Simulation summary

With HSE, we obtain for PbSnI<sub>4</sub> (No. 166) (+1% isotropic strain within the (0001) plane) a theoretical energy gap of 2.53 eV. With PBE+D3(BJ), we obtain for InAl<sub>3</sub>Sb<sub>4</sub> (No. 25) (-1.5% isotropic strain within the (100) plane) an average volume per atom of 30.1 Å^3/atom. Calculations on HfSiO<sub>4</sub> (No. 119) (+0.75% isotropic strain within the (001) plane) with DFT-LDA yield a unit-cell edge length a of 3.710 angstrom, a unit cell dimension c of 9.670 angstrom, a ρ of 6.753 g cm⁻³, a nearest-neighbor distance averaged over all atoms of 1.821 angstrom, a minimum first-shell distance around Si of 1.733 angstrom and a longest Si–X distance (X = first-shell neighbor) of 1.876 angstrom. As measured, unstrained HfSiO4 (hafnon, I41/amd) has a density of 6.97 g/cm³ (calculated from X-ray cell, synthetic). With GGA-PBE, we obtain for rhombohedral BaTiO<sub>3</sub> (No. 160) (-2% uniaxial deformation along [0001]) a minimum optical phonon frequency ω<sub>min</sub> at the Γ point (imaginary modes negative) of 157.4 cm-1, an ε<sub>∞</sub> (isotropic average) of 5.701, a zero-frequency electronic refractive index (directional average) of 2.388 and a birefringence (n<sub>e</sub> − n<sub>o</sub>) of -0.140. In experiments on unstrained BaTiO3 (P4mm), the electronic permittivity is 5.8 (from n squared), the refractive index is 2.365 (at 546 nm) and the size of the birefringence is 0.064 (single crystal, at 600 nm). Calculations on hexagonal-diamond Ge (No. 194) (-0.75% isotropic strain within the (0001) plane) with GFN1-xTB (tight binding) yield an average volume per atom of 24.1 Å^3/atom. In the lab, unstrained Ge (Fd-3m) shows a volume of 22.64 Å³/atom (298 K, diffraction). Calculations on EuCo2Ge2 (I4/mmm) with GGA-PBE (remark: doubtful) yield a DOS near E<sub>F</sub> (about ±0.2 eV) of 1.140 states/eV per atom and a degree of spin polarisation around E<sub>F</sub> of 52.53 %. With GGA-PBEsol, we obtain for a two-dimensional (2D) nanosheet of TiSe<sub>2</sub> a DOS near E<sub>F</sub> (about ±0.2 eV) of 0.310 states/eV per atom and an in-plane ⟨Y<sub>2D</sub>⟩ of 61.31 N/m. Calculations on Ti<sub>6</sub>O (No. 162) with GGA-PBEsol yield a DOS near E<sub>F</sub> (about ±0.2 eV) of 0.747 states/eV per atom.